Co5Al4Sn (space group P4/mmm) was studied in r2SCAN (remark: without LO-TO splitting), where its ω_max(Γ) equals 426 cm^-1.

LiYSe2 (space group R3m) was studied in SG4 (remark: without LO-TO splitting), where its ω_max(Γ) equals 273 cm^-1.

Within r2SCAN, CaGe (space group Cmcm, no. 63) (biaxial ε∥ = -3%, (001) plane) (remark: without LO-TO splitting) is found to have an ω_max(Γ) of 242 cm^-1.

Within LDA, TiNBr (titanium nitride bromide) (space group R-3m, no. 166) (remark: without LO-TO splitting) is found to have an ω_max(Γ) of 636 cm^-1.

Sc2HfN2 (space group Immm, no. 71) was studied in HSE06 (remark: without LO-TO splitting), where its ω_max(Γ) equals 548 cm^-1.

Within PBEsol, Mg2Cd3S3Se2 (space group R3m) (+3% biaxial strain in the (0001) plane, other dimensions held) (remark: without LO-TO splitting) is found to have an ω_max(Γ) of 334 cm^-1.

Within PBEsol, Cs3TaS2Se2 (space group Fmm2, no. 42) (biaxial ε∥ = -1%, (001) plane) (remark: without LO-TO splitting) is found to have an ω_max(Γ) of 429 cm^-1.

Within PBEsol, cubic ruthenium ditelluride (2 GPa) (remark: without LO-TO splitting) is found to have an ω_max(Γ) of 244 cm^-1. In experiments on RuTe2 (Pa-3) at ambient pressure, the highest zone-centre phonon is 247 cm⁻¹ (single crystal, 80 K, far-infrared reflectance peak).